DFT results

ordered In0.5Ga0.5S, nanosheet, uniaxial strain of +1% parallel to the shortest primitive vector, no Poisson relaxation by PBE => ionization energy 6.28 eV
cubic MnRhCd2 [#225], at p = 3 GPa by LDA (VWN) => total magnetic moment per atom 0.90 μB/atom
hexagonal BaAlGaO3Br2 [#190] by AM05 => calculated minimum direct band gap 2.725 eV
ordered ZrS1.5Se0.5, nanosheet, isotropic in-plane strain of +0.8% by PBEsol => electron affinity 5.75 eV
tetragonal BaMnSbBi [#139] by LDA => total magnetic moment per atom 0.00 μB/atom
2H-SiC, uniaxial [0001] strain of -1% by PBE (remark: without LO-TO splitting) => ω_max(Γ) 831 cm⁻¹; vs lab value: unstrained SiC (3-layer polytype, F-43m): highest zone-centre phonon 795 cm⁻¹ (Raman)
monoclinic ordered Ga0.75Al0.25N [#6], biaxial ε_∥ = -2.25%, (001) plane by HSE06@PBE => calculated bandgap 3.90 eV; vs lab value: Ga0.75Al0.25N (alloy): optical gap 4.2 eV (film, nanostructure, 10 K, approximate absorption edge, waveguide layer in GaN quantum dot heterostructure, photoluminescence excitation)
orthorhombic SiP2 [#55], [010], [001] shear strain component = +3% by PBE+D3(BJ) => calculated bandgap 0.63 eV; vs lab value: unstrained SiP2 (Pbam): optical gap 1.89 eV (300 K, optical absorption)